[HSE] CaSnN₂ in No. 141: calculated band gap E_g = 2.30 eV; vs lab value: CaSnN2 (R-3m): band gap = 2.3 eV (UV-vis diffuse reflectance)
[r²SCAN] Co₂AsP₃ in No. 4: calculated band gap E_g = 0.59 eV
[DD-RSH-CAM with spin-orbit coupling] AgTeO₃ in No. 11: calculated band gap E_g = 3.66 eV
[HSE] Mg₆GeO₈ in No. 63: calculated band gap E_g = 5.99 eV
[GW (G0W0@r2SCAN)] InGa2S4 in Imm2, start: r²SCAN: calculated band gap E_g = 3.32 eV
[r²SCAN] hexagonal NiSb: calculated band gap E_g = 0.00 eV
[r2SCAN0] Sr3Y8CuF32 in P1: calculated band gap E_g = 6.67 eV
[HSE] SiTe2 in Ibam: calculated band gap E_g = 0.77 eV
[r²SCAN] Ti2V2Mo6ZnGe3C8 in Cm: calculated band gap E_g = 0.00 eV
[HSE] Ta₃O₆N in No. 8: calculated band gap E_g = 3.38 eV
[HSE] InSeF in C2/m: calculated band gap E_g = 1.86 eV
[r2SCAN+rVV10] NbPt₅Si in No. 123: calculated band gap E_g = 0.00 eV
[HSE] TlAuTe₂ in No. 63: calculated band gap E_g = 0.59 eV
[r2SCANh] Cs₂Na₂SnSi₁₁As₁₀P₂ in No. 6: calculated band gap E_g = 2.09 eV
[HSE] LaY(BO3)2 in R-3: calculated band gap E_g = 6.79 eV
[HSE] Bi₁₆Ti₁₄RuWO₅₆ in No. 5: calculated band gap E_g = 1.19 eV